{"formula": "VZn5", "sg": "Cmmm, no. 65", "xc": "r2SCAN", "computed band gap [eV]": 0.00}
{"formula": "MgMo2O4", "sg": "Fd-3m", "case": "at 12 GPa", "xc": "PBEsol", "computed band gap [eV]": 0.00}
{"formula": "CdSSeZn", "sg": "Pmc21, no. 26", "xc": "RS-DDH", "computed band gap [eV]": 2.41, "experiment": "Cd0.5Zn0.5S0.5Se0.5 (wurtzite, P63mc): band gap = 2.43 eV (film, 300 K, optical transmission)"}
{"formula": "GaIn4P4Sb", "sg": "Imm2, no. 44", "case": "P = 4.5 GPa", "xc": "r2SCAN", "computed band gap [eV]": 0.74}